First-principles data

We ran r2SCAN meta-GGA on Ni3SnSiP (Cmc21) and found that its net magnetic moment is 0.00 μB/atom.

When Rh3Zr (P63/mmc) is calculated with r2SCAN meta-GGA, the net magnetic moment is 0.00 μB/atom.

When ZnO2C2N2 (P-3m1) is calculated with r²SCAN+rVV10, the net magnetic moment is 0.00 μB/atom.

We ran DFT (PBE) on BeLi2B (F-43m) and found that its net magnetic moment is 0.00 μB/atom.

When TiNbSi (Pnma) is calculated with r2SCAN meta-GGA, the net magnetic moment is 0.00 μB/atom.

When RbBa2N15 (P2/c) is calculated with r2SCAN meta-GGA, the net magnetic moment is 0.00 μB/atom.

When AlAuLa (P-6m2) is calculated with r2SCAN meta-GGA, the net magnetic moment is 0.00 μB/atom.

We ran r2SCAN meta-GGA on AlZn2NaS4 (I-42m) and found that its net magnetic moment is 0.00 μB/atom.

Experiment gives VBO3 (R-3c) a saturation moment per atom of 0.362 μB (single crystal, static magnetisation). We ran r²SCAN+U on calcite-type vanadium borate and found that its net magnetic moment is 0.40 μB/atom.

When RhPdO4 (Pmmm) is calculated with DFT (PBEsol), the net magnetic moment is 0.00 μB/atom.

We ran r²SCAN+D4 on BiLuTe3 (R3m) and found that its net magnetic moment is 0.00 μB/atom.

When NbLu2NaO6 (R3) is calculated with HSE06 hybrid DFT, the net magnetic moment is 0.00 μB/atom.

We ran r2SCAN meta-GGA on AlNiSc (Pnma) and found that its net magnetic moment is 0.00 μB/atom.

We ran r²SCAN+U on V3F8 (C2/m) (remark: the magnetic order is undecided) and found that its net magnetic moment is 0.64 μB/atom.

We ran r²SCAN+rVV10 on Ho5O5Br3Cl2 (R-3m) (remark: 4f moments left out) and found that its net magnetic moment is 0.00 μB/atom.

We ran r²SCAN+rVV10 on TcRb2I6 (P21/c) and found that its net magnetic moment is 0.00 μB/atom.

When TiFeLiO4 (spinel, Fd-3m) is measured, the saturation moment per atom is 0.02 μB (quenched from 1000 °C). When TiFeLiO4 (P4122) is calculated with r²SCAN+U, the net magnetic moment is 0.00 μB/atom.

We ran r2SCAN meta-GGA on ZnCu2NiSb2 (R3m) and found that its net magnetic moment is 0.00 μB/atom.

When Hf11Ge5O32 (P-4) is calculated with HSE06 hybrid DFT, the net magnetic moment is 0.00 μB/atom.

We ran r2SCAN meta-GGA on Dy3ScS6 (R3) (remark: 4f moments left out) and found that its net magnetic moment is 0.00 μB/atom.

We ran r2SCAN meta-GGA on GaHf2 (I4/mcm) and found that its net magnetic moment is 0.00 μB/atom.

When ZnHgSiTe4 (I-4) is calculated with r2SCAN meta-GGA, the net magnetic moment is 0.00 μB/atom.

When GaAuSc (P-62m) is calculated with r2SCAN meta-GGA, the net magnetic moment is 0.00 μB/atom.

We ran r²SCANh on AuLi4Cl5 (P-31m) and found that its net magnetic moment is 0.00 μB/atom.

We ran HSE06 hybrid DFT on BiB2AsO6 (C2) and found that its net magnetic moment is 0.00 μB/atom.

We ran r²SCAN+rVV10 on Au2NaCsS2 (Cm) and found that its net magnetic moment is 0.00 μB/atom.

We ran r²SCAN+U on FeB2O3F2 (Cm) and found that its net magnetic moment is 0.00 μB/atom.

We ran DFT (PBE) on NiPdPt (Pmmm) and found that its net magnetic moment is 0.49 μB/atom.

We ran DFT (PBE) on Na2La2Ti3O10 (I4/mmm) and found that its net magnetic moment is 0.00 μB/atom.

We ran DFT (PBE) on SbOF (P2/c) and found that its net magnetic moment is 0.00 μB/atom.

When BaAs3 (C2/m) is calculated with r²SCAN+rVV10, the net magnetic moment is 0.00 μB/atom.

We ran r²SCAN+D4 on bismuth orthoborate (R3m) and found that its net magnetic moment is 0.00 μB/atom.